Computed values

vdW-DF3-opt2 gives Li2HfI6 in R-3 a calculated band gap of 2.02 eV. B3LYP+SOC gives ZrMnCoGe in F-43m (-3% equibiaxial strain in (001)) a calculated band gap of 1.25 eV. DFT-HSE06 predicts that CsCl-type RhMn (lattice parameters set to RhGa values) has a calculated band gap of 0.00 eV. DFT (LDA) predicts that ZrNbSiC in P-6m2 (on the lattice of ZrNbAlC) has a calculated band gap of 0.00 eV. DFT-PBEsol predicts that Cs2SrZn2Se4 in C2/m has a calculated band gap of 1.81 eV. DFT-r2SCAN predicts that Cu2CdSiSTeSe2 in Cm has a calculated band gap of 0.86 eV. Measurements on BaZr0.5Sn0.5O3 (alloy, Pm-3m) find a band gap of 4.2 eV (UV-vis diffuse reflectance at room temperature). r2SCAN0 gives Ba2ZrSnO6 in Fm-3m a calculated band gap of 7.18 eV. DD-RSH-CAM predicts that CaMgAsI in R-3m has a calculated band gap of 3.36 eV. HSE06@PBE gives Na3LiH4 in Pm-3m a calculated band gap of 4.57 eV. HSE06+D3(BJ) predicts that HfSnSe4 in P-3m1 (1/1 superlattice) has a calculated band gap of 1.13 eV. DFT-r2SCAN predicts that Nb2CuCS2 in P3m1 (at 2.5 GPa) has a calculated band gap of 0.00 eV. DFT-HSE06 gives CuCdHgAs2O8 in P1 a calculated band gap of 2.87 eV. DFT (LDA) gives K3Ag3P2 in R-3m a calculated band gap of 0.95 eV. DFT-HSE06 predicts that ZrWMoN2 in Cc has a calculated band gap of 0.00 eV. DFT-HSE06 gives La2Rh3Au in R-3m a calculated band gap of 0.00 eV. DFT-PBEsol gives CaCdBi in I4/mmm a calculated band gap of 0.00 eV. DFT-HSE06 predicts that Ga3AsSb2 in I-4m2 has a calculated band gap of 0.64 eV. DFT-HSE06 gives Tl3TeI in C2/m a calculated band gap of 0.85 eV. DFT-HSE06 gives Hf3TiO8 in Immm (on the lattice of Hf3SiO8) a calculated band gap of 4.44 eV. DFT (LDA) gives NbAgCo3Ni in R3m a calculated band gap of 0.00 eV. DD-r2SCANH predicts that BaPdO3 in P63/mmc has a calculated band gap of 3.54 eV. rSCAN gives LiYSTe in P3m1 a calculated band gap of 2.10 eV. r2SCAN+rVV10 predicts that KNa2AsS4 in I-42m has a calculated band gap of 2.28 eV. DFT (LDA) predicts that Cs2Li2Cd2Se3S in C2 has a calculated band gap of 1.60 eV. DFT-PBEsol gives YScPd2 in Fm-3m (lattice parameters set to YScCu2 values) a calculated band gap of 0.00 eV. HISS gives CsF2 in I4/mmm a calculated band gap of 0.00 eV. N12-SX gives VNb in Cmmm a calculated band gap of 0.00 eV. DFT-HSE06 gives TiIr2Ga in I4/mmm a calculated band gap of 0.00 eV. M08-SO gives Ag2B2Te2SSe in C2 a calculated band gap of 3.64 eV. DFT-HSE06 predicts that Ca2ZnCd3Ga2Al2 in C2 has a calculated band gap of 0.00 eV. DFT-r2SCAN gives LuScHf2Ge8 in Cm a calculated band gap of 0.00 eV. DFT-PBEsol predicts that L10 IrMn in P4/mmm (+2.25% uniaxial strain along [001], other dimensions held) has a calculated band gap of 0.00 eV.